tetragonal MnFe<sub>5</sub>Ga<sub>2</sub> [I4/mmm, no. 139] was studied in PBEsol, where its density of electronic states g(E) within roughly 0.2 eV on either side of the Fermi level equals 1.096 states/eV per atom, its spin polarization around the Fermi energy equals 7.04 %, its maximum local spin moment equals 2.337 Bohr magnetons, its magnetocrystalline anisotropy energy (MAE, easy axis positive) equals -0.020 meV atom⁻¹, its MAE per unit volume (positive for easy-axis anisotropy) equals -0.272 MJ/m³ and its atomic orbital magnetic moment (most magnetic element) equals 0.045 Bohr magnetons. Within LDA, trigonal BaSrLi<sub>2</sub>P<sub>2</sub> [P-3m1, no. 164] is found to have a Debye temperature from elastic constants of 368.6 K. Sc4SeSTe4 [Pm] was studied in PET-OMAD-S+D3(BJ) (machine-learned potential), where its bulk modulus K equals 40 GPa. trigonal CaPdPO<sub>6</sub> [P312, no. 149] (-3.6% biaxial strain in (0001), no Poisson relaxation) was studied in HISS, where its computed VBM–CBM gap equals 0.00 eV. Within MS1, orthorhombic RuGa<sub>2</sub> [Fddd, no. 70] ((001) plane strained biaxially by +1%) is found to have a strain energy per atom of 3.859 meV atom⁻¹ and an average in-plane stress (tensile positive) of 2.800 GPa. SnGe2SiSe8 [P-4] was studied in PBEsol (remark: without LO-TO splitting), where its highest-frequency Γ mode without LO–TO splitting equals 430 1/cm. Within WC, hexagonal HfZrC<sub>2</sub> [P-6m2, no. 187] is found to have a density of electronic states g(E) within roughly 0.4 eV on either side of the Fermi level of 0.181 states/eV per atom. tetragonal CsAuF<sub>4</sub> [P4/mmm, no. 123] was studied in RPA@r²SCAN, where its ΔH<sub>f</sub> equals -1.57 eV per atom. Within WC, tetragonal FeRhCu<sub>2</sub> [P4/mmm, no. 123] (remark: doubtful: it includes the strain energy of another functional's geometry) is found to have a ΔH<sub>f</sub> of 0.06 eV per atom. Au2CuGa [P4/mmm] was studied in LDA, where its ΔH<sub>f</sub> equals -0.11 eV per atom. monoclinic BiSb<sub>3</sub>As<sub>4</sub>Te<sub>4</sub> [Cm, no. 8] was studied in r²SCAN+D3(BJ), where its ΔH<sub>f</sub> equals 0.02 eV per atom. rhombohedral Hf<sub>2</sub>AlN [R3m, no. 160] was studied in PET-OMAD-S (machine-learned potential) (remark: without LO-TO splitting), where its highest-frequency Γ mode without LO–TO splitting equals 520 1/cm. Within LDA, AlB2N2As [Fmm2] (remark: doubtful: it includes the strain energy of another functional's geometry) is found to have a ΔH<sub>f</sub> of -0.66 eV per atom. Within TASK, Co2TaN3 [C2/m] is found to have a density of electronic states g(E) within roughly 0.4 eV on either side of the Fermi level of 0.562 states/eV per atom. Within SevenNet-0 (machine-learned potential), Y3Ni2CuAl3 [P-62m] is found to have an isotropic shear modulus μ (Hill approximation) of 23.27 GPa, a Young's modulus (Voigt–Reuss–Hill average) of 64.11 GPa, a single-crystal elastic constant C11 of 115.3 GPa, a single-crystal elastic constant C12 of 68.16 GPa, a single-crystal elastic constant C13 of 79.28 GPa and a single-crystal elastic constant C33 of 102.4 GPa. Mn14RuCo [P4/mmm] was studied in MACE-MPA-0 (machine-learned potential) (remark: without LO-TO splitting), where its highest-frequency Γ mode without LO–TO splitting equals 198 1/cm. Within PBEsol, orthorhombic UNi<sub>2</sub> [Cmcm, no. 63] is found to have a volume per atom of 14.7 Å^3/atom. As measured, UNi2 (P63/mmc) has a volume of 14.69 Å³/atom (diffraction). Within PBEsol, 3R delafossite YCuO<sub>2</sub> is found to have a single-crystal elastic constant C33 of 287.5 GPa, a single-crystal elastic constant C44 of 14.06 GPa and a ν<sub>VRH</sub> of 0.373. Within r2SCAN, rhombohedral SrGeBr<sub>6</sub> [R-3m, no. 166] is found to have a volume per atom of 37.2 Å^3/atom. triclinic C<sub>20</sub>H<sub>14</sub>N<sub>4</sub> [P-1, no. 2] (pressure: 6 GPa) was studied in GW (G0W0 from r²SCAN), where its computed VBM–CBM gap equals 3.16 eV. tetragonal Ta<sub>4</sub>FeP [P4/mcc, no. 124] was studied in PBEsol, where its density of electronic states g(E) within roughly 0.4 eV on either side of the Fermi level equals 0.838 states/eV per atom. CoPtNi3Al5 [I4mm] was studied in MACE-MPA-0 (machine-learned potential), where its polycrystalline transverse sound velocity equals 2.926 km s⁻¹ and its Debye temperature from elastic constants equals 422.0 K. Within PBEsol, monoclinic Li<sub>2</sub>Se<sub>2</sub>SbPS<sub>2</sub> [Pm, no. 6] is found to have a volume per atom of 20.6 Å^3/atom. orthorhombic MoGaO<sub>4</sub> [Cmmm, no. 65] was studied in r2SCAN, where its ΔH<sub>f</sub> equals -2.08 eV per atom.